Pb2HfTiO6 (R3)
functional: MACE-MPA-0 (machine-learned potential)
remark: doubtful: it relaxed to a cell whose proportions differ from the given one's by over 8%
bulk modulus B: 25 GPa

HgGePAs (I2_12_12_1)
functional: MGGAC
computed lowest direct bandgap: 0.719 eV

AuSi2P3 (Imm2)
functional: PET-OMat-S+D3(BJ) (machine-learned potential)
lowest Γ-point phonon frequency excluding acoustic modes (imaginary reported as negative): 68.54 cm^-1
κ_l,avg (300 K): 9.165 W/mK
κ_l,avg (300 K, no isotope scattering): 9.227 W/mK

Pb2SnZnTe4 (Pm)
functional: r2SCAN
CBM effective mass: 0.35 m_0

GaAcCaO4 (I4mm)
functional: PBEsol
low-frequency dielectric constant: 42.9

Ca3Sc2O6 (I4/mmm)
functional: PBEsol
computed lowest direct bandgap: 2.917 eV

ZnMgGe2As4 (I-4)
functional: MACE-MPA-0 (machine-learned potential)
formation enthalpy: -0.21 eV atom⁻¹

Pt2CdMgO6 (R3), on the lattice of MgZnPt2O6
functional: PBEsol
lowest Γ-point phonon frequency excluding acoustic modes (imaginary reported as negative): 111.1 cm^-1

Ga3InBAs5 (R3m)
functional: PBEsol
formation enthalpy: -0.07 eV atom⁻¹

AgNi5 (Cmmm), on the lattice of Ni5In
functional: LDA
net spin moment: 0.44 Bohr magnetons per atom

In2GeSTe2 (P3m1)
functional: r2SCAN+SOC
cell volume per atom: 27.4 Å3/atom

MoSi2-type AlAu2, +0.5% biaxial strain in the (001) plane
functional: MACE-MPA-0 (machine-learned potential)
remark: without LO-TO splitting
highest-frequency Γ mode without LO–TO splitting: 173 cm^-1

InSbSSe2 (P3m1), +1.5% shear strain between [11-20] and [1-100]
functional: r2SCAN+D3(BJ)
lowest Γ-point phonon frequency excluding acoustic modes (imaginary reported as negative): 38.91 cm^-1

AlZrC2 (P4/mmm)
functional: r2SCAN
formation enthalpy: -0.10 eV atom⁻¹

Zr2TiGa (P4/mmm)
functional: SCAN+rVV10
cell volume per atom: 18.8 Å3/atom

Al4CuRu3 (P4/mmm)
functional: PET-OMAD-S (machine-learned potential)
second-order elastic constant C44: 114.7 GPa
Poisson's ratio (Voigt–Reuss–Hill average): 0.280
v_L (polycrystal): 6.350 km/s
S-wave velocity of the polycrystalline material: 3.509 km/s
Debye temperature from elastic wave velocities: 494.4 K

Na2BrCl (P4/mmm), 3 + 3 superlattice
functional: HSE06
computed energy gap: 5.62 eV

BaCa2MgO (P4/mmm), on the lattice of BaSr2MgO
functional: PBEsol
remark: without LO-TO splitting
highest-frequency Γ mode without LO–TO splitting: 213 cm^-1

Sc5Y3O4 (C2)
functional: HSE06
formation enthalpy: -1.97 eV atom⁻¹

HfLa2SrO6 (R3)
functional: rMGGAC
m_h* (harmonic average over directions): 2.164 m_0

MgTl2GeS4 (I-42m)
functional: GW (G0W0@HSE06)
computed energy gap: 1.94 eV

PbSi4GeC4 (Cm)
functional: PBEsol
remark: without LO-TO splitting
highest-frequency Γ mode without LO–TO splitting: 857 cm^-1

GaInNa2Te4 (I-42m)
functional: r2SCAN
cell volume per atom: 36.2 Å3/atom

InGa2N2As (P3m1), at 10 GPa
functional: r2SCAN
cell volume per atom: 15.1 Å3/atom

HgSO4 (Pmn2_1)
functional: PET-OMAD-S (machine-learned potential)
cell volume per atom: 12.8 Å3/atom
experiment: volume = 12.59 Å³/atom (diffraction)

NiScGe (Pnma), on the lattice of TiNiGe
functional: r2SCAN
mean NN distance: 2.402 angstrom
avg. NN distance at the Sc site (11 neighbors): 2.762 angstrom

CdAlZn4Ti6 (C2/m)
functional: LDA
remark: doubtful: it includes the strain energy of another functional's geometry
formation enthalpy: -0.22 eV atom⁻¹

ZrHfGe2 (R-3m)
functional: PBEsol
direction-averaged resistivity scaling figure of merit (ρ_0λ): 35.63 10⁻¹⁶ Ω m²
basal-plane ρλ: 37.00 10⁻¹⁶ Ω m²
ρ_0 × λ (∥ c): 33.19 10⁻¹⁶ Ω m²
Poisson's ratio (Voigt–Reuss–Hill average): 0.319
v_L (polycrystal): 4.636 km/s
S-wave velocity of the polycrystalline material: 2.392 km/s

ZnMgTe2 (I-42d), -1% biaxial strain in the (110) plane
functional: SG4
ΔE vs. the undeformed cell: 1.339 meV per atom
average in-plane stress (tensile positive): -0.665 GPa

ZrTiSe4 (P2/m)
functional: BEEF-vdW
remark: doubtful: it relaxed to a cell whose proportions differ from the given one's by over 8%
cell volume per atom: 26.0 Å3/atom
experiment: volume = 23.13 Å³/atom (diffraction)

GaAl3AsBi3 (P3m1), on the lattice of GaAl3AsSb3
functional: PBEsol
remark: without LO-TO splitting
highest-frequency Γ mode without LO–TO splitting: 365 cm^-1

AlAgSe2 (P4_2/m)
functional: r2SCAN
formation enthalpy: -0.67 eV atom⁻¹